Formula & Symmetry & System & Method & Remark & ΔE$_f$ [eV per atom] & measured \\
\hline
CsMg$_2$Zn$_2$As$_3$ & Pmmm, orthorhombic & - & DFT (r2SCAN) & - & -0.64 & - \\
GeSbGaTe$_4$ & - & nanosheet & DFT-PBEsol & - & -0.10 & - \\
Sr$_3$Hg$_2$P$_4$ & C2/m, monoclinic & - & PET-MAD-S 1.6 (machine-learned potential) & - & -0.85 & - \\
Rh$_4$Pt$_6$Ni$_2$CuAu$_3$ & P1, triclinic & - & MACE-MPA-0 (machine-learned potential) & - & 0.03 & - \\
Rb$_2$GeSb$_2$ & Ibam, orthorhombic & - & SevenNet-0+D3(BJ) (machine-learned potential) & - & -0.33 & - \\
TaFe$_3$ & Fm$\bar{3}$m, cubic & - & DFT-PBEsol & - & -0.13 & - \\
Y$_3$Fe$_2$Co$_6$Ni & R$\bar{3}$m, rhombohedral & - & DFT-PBEsol & - & -0.18 & - \\
Na$_3$LiS$_4$ & Amm2, orthorhombic & - & DFT (r2SCAN) & - & -0.95 & - \\
In$_2$ScN$_3$ & P3m1, trigonal & - & DFT (LDA) & doubtful: it includes the strain energy of another functional's geometry & -0.80 & - \\
rutile GeO$_2$ & - & - & DFT (r2SCAN) & doubtful: two programs disagree under PBEsol & -1.82 & formation enthalpy -580.1 kJ/mol (298.15 K) \\
Ti$_2$Rh$_2$ZnCu & C2/m, monoclinic & - & MS2 & doubtful: it includes the strain energy of another functional's geometry & -0.51 & - \\
Fe14AlGe & Cmmm & - & DFT-PBEsol & - & -0.07 & - \\
Zr$_3$Co$_2$In$_3$ & P$\bar{6}$2m, hexagonal & - & DFT (r2SCAN) & - & -0.37 & - \\
Mg$_2$TiGeO$_6$ & C2/m, monoclinic & - & hybrid DFT (HSE06) & - & -2.56 & - \\
Cu$_2$Au$_3$Sn & Cmmm, orthorhombic & - & SCAN+rVV10 & doubtful: it includes the strain energy of another functional's geometry & -0.03 & - \\
Cu4CoAl5 & P4/mmm & - & DFT (r2SCAN) & - & -0.29 & - \\